DFT results

As measured, KNbO3 (Amm2) has a highest zone-centre phonon of 600 cm⁻¹ (orthorhombic perovskite, ceramic, 300 K, Raman). We ran PBEsol on KNbO3 (Amm2) (remark: without LO-TO splitting) and found that its highest zone-center phonon frequency is 574 cm-1.